SrCu3Ru4O12 (Im-3) was studied in DFT (PBE), where its volume per atom equals 11 Å³ per atom.
niobium arsenide (P$\bar{6}$m2, hexagonal) was studied in DFT (PBEsol), where its density of states within about 0.2 eV of the Fermi energy equals 0.209 states/eV per atom.
NbTaP$_2$ (P$\bar{6}$m2, hexagonal) was studied in optB88-vdW, where its Fermi velocity averaged over the Fermi surface equals 3.634 10⁵ m/s.
Within DFT (PBE), purple plague (AuAl2) (Fm-3m) (+0.75% uniaxial strain along [001]) is found to have a min. optical phonon freq. at Γ (imag. as negative) of 218.0 cm^-1.
Within PET-OMat-S (machine-learned potential), SnSi$_9$ (I$\bar{4}$, tetragonal) is found to have a ΔH$_f$ of 0.0 eV/atom.
Within DFT (PBEsol), LuYOsCu (F-43m) is found to have a bulk modulus B of 119 GPa.
Sc$_3$InGa$_2$N$_6$ (C2/c, monoclinic) was studied in r2SCAN meta-GGA, where its ΔH$_f$ equals -1.1 eV/atom.
orthorhombic perovskite lanthanum scandate (ε$_{biax}$ = +2% in the (001) plane) was studied in PET-OMat-S (machine-learned potential), where its volume per atom equals 14 Å³ per atom. Experimentally, unstrained LaScO3 (Pnma) has a volume of 13.31 Å³/atom (diffraction).
An isolated sheet of InSbS$_3$ was studied in DFT (PBE), where its ΔH$_f$ equals -0.4 eV/atom.
W$_2$NbCN$_2$ (Pm, monoclinic) was studied in r2SCAN meta-GGA, where its density of states within about 0.2 eV of the Fermi energy equals 0.318 states/eV per atom.
Within DFT (PBEsol), Ag$_2$Li$_2$Ta$_3$NbO$_{12}$ (R3, rhombohedral) is found to have a conduction-band effective mass of 1.08 m_0.
Within r2SCAN meta-GGA, CoNi7Ge4Si4 (Pm) is found to have a density of states within about 0.4 eV of the Fermi energy of 0.285 states/eV per atom.
Within r2SCAN meta-GGA, Sn$_2$S$_3$Se (Imm2, orthorhombic) (remark: doubtful) is found to have a directionally averaged hole effective mass (harmonic mean) of 0.643 m_0.
cubic perovskite caesium germanium iodide was studied in DFT (PBEsol), where its bulk modulus B equals 21 GPa.
Within DFT (PBEsol), CdHgSe2 (P3m1) is found to have an a-axis length of 4.329 Å, a cell parameter along the c axis of 7.062 Å, a density of 6.822 g cm⁻³, a nearest-neighbor distance averaged over all atoms of 2.647 Å, a shortest bond length from Se to its first coordination sphere of 2.641 Å and a largest Se–ligand distance in the first coordination shell of 2.663 Å.
Ge2ZrTiO8 (P2) (+1.5% biaxial strain in the (001) plane) was studied in MACE-MPA-0+D3(BJ) (machine-learned potential), where its volume per atom equals 12 Å³ per atom.
Within DFT (PBE), Ba$_2$PbHf$_3$O$_9$ (P4/mmm, tetragonal) (ε$_{biax}$ = -1.5% in the (110) plane) is found to have an a-axis length of 4.177 Å, a cell parameter along the c axis of 12.36 Å, a density of 8.944 g cm⁻³, a nearest-neighbor distance averaged over all atoms of 2.239 Å, a shortest bond length from Pb to its first coordination sphere of 2.915 Å and a largest Pb–ligand distance in the first coordination shell of 2.991 Å.
InGaAlN$_3$ (Cm, monoclinic) (ε$_{biax}$ = -2.4% in the (010) plane) was studied in HSE06@PBE, where its calculated lowest direct bandgap equals 2.571 eV.
lead titanium oxide (P4mm, tetragonal) was studied in DFT (PBEsol), where its volume per atom equals 13 Å³ per atom. As measured, PbTiO3 (P4mm) has a volume of 12.67 Å³/atom (158 K, diffraction).
KFe$_2$As$_2$ (I4/mmm, tetragonal) (uniaxial strain ε = +0.5% along [100]) was studied in r2SCAN meta-GGA, where its density of states within about 0.2 eV of the Fermi energy equals 0.610 states/eV per atom, its spin polarization near the Fermi level equals -29.61 % and its largest local magnetic moment (spin contribution) equals 1.367 Bohr magnetons.
Within PBE+D3(BJ), corderoite (Hg$_3$S$_2$Cl$_2$) (I2$_1$3, cubic) (at 4 gigapascals) is found to have a volume per atom of 22 Å³ per atom. In experiments on Hg3S2Cl2 (I213) at ambient pressure, the volume is 25.52 Å³/atom (diffraction).
Within WC, Cu$_5$FBr$_4$ (I4/mmm, tetragonal) is found to have a density of states within about 0.2 eV of the Fermi energy of 0.058 states/eV per atom.
L12 PtNi$_3$ was studied in rSCAN, where its net magnetization equals 0.7 μB per atom. In the lab, it shows a saturation moment per atom of 0.415 μB (Cu3Au type, 0 K, ordered state).
Within RPBE, AuNiO$_2$ (P6$_3$/mmc, hexagonal) is found to have a density of states within about 0.2 eV of the Fermi energy of 0.468 states/eV per atom, a spin polarization near the Fermi level of 88.77 % and a largest local magnetic moment (spin contribution) of 0.892 Bohr magnetons.
Within r2SCAN meta-GGA, Na$_4$RuPtSb$_4$ (C2/m, monoclinic) (uniaxial strain ε = +0.75% along [010]) is found to have a b lattice parameter of 6.297 Å, a cell parameter along the c axis of 5.725 Å, a density of 5.737 g cm⁻³, a nearest-neighbor distance averaged over all atoms of 2.834 Å, a shortest bond length from Ru to its first coordination sphere of 2.641 Å and a largest Ru–ligand distance in the first coordination shell of 3.058 Å.
Within RPBE, WRh$_3$ (P6$_3$/mmc, hexagonal) is found to have a density of states within about 0.2 eV of the Fermi energy of 0.775 states/eV per atom.
VCo$_2$NiSi$_2$ (Pmn2$_1$, orthorhombic) was studied in DFT (PBEsol), where its volume per atom equals 11 Å³ per atom.
Within GFN1-xTB (tight binding), Ge$_5$Sn (I$\bar{4}$m2, tetragonal) is found to have a volume per atom of 26 Å³ per atom.
Ge$_3$Si (P3m1, trigonal) was studied in HSEsol, where its calculated band gap E$_g$ equals 0.6 eV.
Within PET-OMat-S (machine-learned potential), Cu$_6$In$_3$Al$_2$GaO$_{12}$ (P$\bar{3}$1m, trigonal) (ε$_{biax}$ = -1% in the (0001) plane) is found to have an E$_{strained}$ − E$_{unstrained}$ of 1.630 meV atom⁻¹ and an avg. in-plane stress (+ = tension) of -2.164 GPa.
Within DFT (PBE), SrNi$_2$As$_2$ (I4/mmm, tetragonal) (ε$_{biax}$ = +1.2% in the (001) plane) is found to have a density of states within about 0.2 eV of the Fermi energy of 0.591 states/eV per atom, an E$_{strained}$ − E$_{unstrained}$ of 1.096 meV atom⁻¹ and an avg. in-plane stress (+ = tension) of 0.990 GPa.
A sheet of ZrSSe was studied in WC+SOC, where its conduction-band effective mass equals 0.40 m_0.